First-principles data

Calculations on beta-CuPd with DFT (LDA) yield a DOS within ~0.2 eV of EF of 0.989 states/eV per atom and a mean Fermi speed of 3.020 10⁵ m/s.
Calculations on HfMo2Ti2 (R-3m) with DFT-HSE06 (remark: doubtful: it includes the strain energy of another functional's geometry) yield an enthalpy of formation of -0.07 eV atom⁻¹.
With DFT-r2SCAN, we obtain for Nb3VGa2C2 (P3m1) an a of 3.089 Å, a c-axis length of 13.36 Å, a volumetric mass density of 7.414 g/cm^3 and an avg. NN distance rNN of 2.292 Å.
With PET-MAD-S 1.6 (machine-learned potential), we obtain for In5P2Sb3 (Imm2) an enthalpy of formation of -0.26 eV atom⁻¹.
With DFT-r2SCAN, we obtain for Mg2PdSc2 (I4/mmm) a DOS within ~0.2 eV of EF of 0.566 states/eV per atom.
Calculations on CrB-type ScSi with HSE12s+SOC yield a volume per atom of 18.0 Å³ per atom.
Calculations on BaNi2O7Pb2 (I4/mmm) with r2SCAN+rVV10 (remark: not the ground state) yield a volume per atom of 13.2 Å³ per atom.
With r2SCAN+SOC, we obtain for Hg4S4TeZn (Imm2) (remark: doubtful: it includes the strain energy of another functional's geometry) an enthalpy of formation of -0.36 eV atom⁻¹.
With DFT-HSE06, we obtain for AuFRaTe (P4/nmm) an enthalpy of formation of -1.95 eV atom⁻¹.
With r2SCAN+D3(BJ), we obtain for Al2As2In3P3 (R3m) a volume per atom of 24.3 Å³ per atom.
Calculations on low cristobalite (O2Si) (under biaxial strain of -1% in the (110) plane) with DD-r2SCANH yield a calculated electronic band gap of 10.52 eV. Experimentally, unstrained O2Si (α-quartz, P3121) has a band gap of 8.9 eV.
Calculations on AgSn3Sr2 (Cm) with DFT-HSE06 yield a lowest ω_opt(Γ) (< 0 if imaginary) of 50.79 cm⁻¹.
With PET-OMat-S (machine-learned potential), we obtain for CuGaNi2 (P4/mmm) (+6.75% [110]/[001] shear strain) a strain energy Es of 17.63 meV atom⁻¹ and a τ_shear of 7.175 GPa.
Calculations on NbIrPb (F-43m) with r2SCAN+SOC yield an enthalpy of formation of -0.28 eV atom⁻¹.
Calculations on CdHgS2 (C2) (under biaxial strain of -1.2% in the (010) plane) with HSE12 yield a calculated direct band gap of 2.083 eV.
With DFT-HSE06, we obtain for orthorhombic PtSi (Pnma) (+2.25% [010]/[100] shear strain) a DOS within ~0.2 eV of EF of 0.180 states/eV per atom, a strain energy Es of 1.307 meV atom⁻¹ and a τ_shear of 1.323 GPa.
With DFT-HSE06, we obtain for CsIn2KO2 (Cm) a calculated electronic band gap of 1.25 eV.
Calculations on As2Se3 (P-3m1) with LDA (VWN)+SOC yield a calculated direct band gap of 0.393 eV. In the lab, As2Se3 (phase not stated) shows a smallest direct gap of 2.0 eV (single crystal, 300 K, optical absorption).
With DFT-PBEsol, we obtain for Li2Hg2TeSe (C2/m) an enthalpy of formation of -0.56 eV atom⁻¹.
Calculations on PtRh2Zn (I4/mmm) with DFT-r2SCAN yield an intrinsic resistivity at 300 K of 52.4 uOhm cm.
Calculations on AlMgRu (Pmmm) with PET-OMat-S (machine-learned potential) yield a bulk elastic modulus of 93 GPa.
Calculations on NaLiS (F-43m) with DFT-PBEsol (remark: without LO-TO splitting) yield a highest optical phonon frequency at Γ of 265 cm⁻¹.
Calculations on PdTi4 (I4/mmm) with DFT-HSE06 (remark: doubtful: it includes the strain energy of another functional's geometry) yield an enthalpy of formation of -0.24 eV atom⁻¹.
With BEEF-vdW, we obtain for CrRuTaZr (P4mm) a net magnetization of 0.15 μB/atom.
With DFT (LDA), we obtain for B2 AlPt a DOS within ~0.4 eV of EF of 0.339 states/eV per atom.
Calculations on VFe3 (Pm-3m) (+0.5% uniaxial strain along [111]) with DFT-r2SCAN (remark: doubtful) yield a net magnetization of 1.19 μB/atom.
Calculations on IrPTe (P213) with DFT (LDA) yield a hole eff. mass (directional harmonic avg.) of 0.363 mₑ, a polycrystalline shear modulus in the Voigt-Reuss-Hill approximation of 112.4 GPa, an E_VRH of 281.2 GPa, an elastic stiffness c11 of 381.9 GPa and an elastic stiffness c12 of 91.85 GPa.
With MACE-MPA-0 (machine-learned potential), we obtain for Cd2Hg2MgSe5 (I-4m2) a lowest ω_opt(Γ) (< 0 if imaginary) of 17.50 cm⁻¹.
With LDA+U, we obtain for PbFe2S4 (I4/m) a net magnetization of 0.00 μB/atom.
Calculations on K2LuTlI6 (R3) with DFT-r2SCAN yield a calculated direct band gap of 3.756 eV.
With DD-r2SCANH, we obtain for Cs2SnH6 (Fm-3m) a calculated electronic band gap of 4.12 eV.
With BLYP, we obtain for MgO (F-43m) a volume per atom of 12.4 Å³ per atom. In the lab, MgO (Fm-3m) shows a volume of 9.35 Å³/atom (300 K, diffraction).